Calculated properties

Calculations on a 2D form of WPI (+3% in-plane biaxial strain) with DFT (LDA) yield an energy relative to the unstrained cell of 18.47 meV/atom and a mean in-plane stress, positive in tension of 2.845 N/m.
With GFN1-xTB (tight binding), we obtain for ZrWS2 [Pmm2] (under uniaxial strain of -1% in the [010] direction) (remark: doubtful: it relaxed to a cell whose proportions differ from the given one's by over 8%) a density of states within about 0.2 eV of the Fermi level of 0.825 states/eV per atom, a mean Fermi velocity of 2.111 10⁵ m/s, an energy relative to the unstrained cell of 0.727 meV/atom and a uniaxial stress, positive in tension of -1.189 GPa.
Calculations on O3-NaCoO2 [R-3m] with DFT-PBEsol yield a hole mass (harmonic mean over directions) of 4.261 m_e.
With DFT-PBEsol, we obtain for Pt3Zn3Sb2 [Pmm2] a density of states within about 0.2 eV of the Fermi level of 0.393 states/eV per atom.
With SevenNet-l3i5 (machine-learned potential), we obtain for diantimony tetroxide [I4_1/amd] an energy relative to the C2/c structure of 179.0 meV/atom.
With SevenNet-l3i5 (machine-learned potential), we obtain for MnCoB2 [P21/m] a lowest optical phonon at the zone centre (negative if imaginary) of 178.8 cm⁻¹.
Calculations on ordered Cd0.5Hg0.5S0.5Te0.5 [P3m1] (-0.8% (0001) biaxial strain) with Stillinger-Weber (force field) yield a lowest optical phonon at the zone centre (negative if imaginary) of 55.83 cm⁻¹.
With PBE+U, we obtain for Rb2Mn2NiO4 [C2/c] a magnetic moment of 0.00 μB/atom.
With DFT-PBE, we obtain for LaYV2O8 [I-4m2] a volume of 14.6 Å³/atom.
Calculations on BiSbSe2Te [R3m] with SevenNet-l3i5+D3(BJ) (machine-learned potential) yield a bulk modulus of 33 GPa. Measurements on BiSbSe2Te (alloy, R-3m) find a bulk modulus of 46.5 GPa (high-pressure X-ray diffraction).
With DFT-r2SCAN, we obtain for Zr2N [P4_2/mnm] (under uniaxial strain of +3.6% in the [001] direction) a volume of 16.5 Å³/atom.
With DFT-PBEsol, we obtain for hafnium orthosilicate [P321] a hole mass (harmonic mean over directions) of 1.523 m_e.
With RPBE, we obtain for BaAl4 [I4/mmm] a volume of 24.0 Å³/atom.
Calculations on AgInSeTe [I2_12_12_1] (-2.4% (001) biaxial strain) with PET-OMAD-S (machine-learned potential) yield an energy relative to the unstrained cell of 4.232 meV/atom and a mean in-plane stress, positive in tension of -0.942 GPa.
Calculations on lutetium niobate [Cmmm] with SevenNet-l3i5 (machine-learned potential) yield a shear modulus (Hill average) of 76.67 GPa and a Young's modulus (Hill average) of 201.3 GPa.
With DFT-PBEsol, we obtain for ordered PtPdGe0.5Si0.5 [Cm] (under uniaxial strain of -1.2% in the [010] direction) a density of states within about 0.4 eV of the Fermi level of 0.312 states/eV per atom, an energy relative to the unstrained cell of 0.658 meV/atom and a uniaxial stress, positive in tension of -1.255 GPa.
Calculations on Bi2Sb [C2/m] (under uniaxial strain of -1% in the [001] direction) with DFT-PBEsol yield a longest distance from Sb to its first shell of neighbours of 3.405 Å and a mean transverse strain of 0.398 %.
Calculations on LaGa2 [P6/mmm] with AM05 yield a density of states within about 0.2 eV of the Fermi level of 0.552 states/eV per atom and a mean Fermi velocity of 4.689 10⁵ m/s.
Calculations on lithium zinc thiophosphate [I-4] (at 0.5 GPa) with DFT-PBE yield a lattice constant a of 5.780 Å, a lattice constant c of 9.057 Å, a density of 2.541 g/cm³, a mean distance to the nearest neighbour of 2.159 Å, a shortest distance from S to its first shell of neighbours of 2.065 Å and a longest distance from S to its first shell of neighbours of 2.065 Å. In the lab, LiZnPS4 (I-4) at ambient pressure shows a = 5.738, c = 8.914 Å (diffraction).
With PET-OMAD-S+D3(BJ) (machine-learned potential), we obtain for MgSiO3 [Pbcn] (+2.4% biaxial strain in the (001) plane) an energy relative to the unstrained cell of 8.759 meV/atom and a mean in-plane stress, positive in tension of 5.196 GPa.
With DFT-PBE, we obtain for SnGe2SeTe2 [Imm2] (+2.4% (001) biaxial strain) a longest distance from Ge to its first shell of neighbours of 3.325 Å and a strain normal to the (001) plane of -1.614 %.
With DFT-PBE, we obtain for PdSn [Pm-3m] (remark: doubtful: it includes the strain energy of another functional's geometry) an energy relative to the Pnma structure of 168.6 meV/atom.
Calculations on NbWS2Se2 [Pm] (under uniaxial strain of +0.75% in the [010] direction) with GFN1-xTB (tight binding) yield a density of states within about 0.4 eV of the Fermi level of 0.520 states/eV per atom.
With DFT-PBEsol, we obtain for wurtzite beryllium telluride [P6_3mc] a bulk modulus of 60 GPa. As measured, BeTe (F-43m) has a bulk modulus of 66.8 GPa.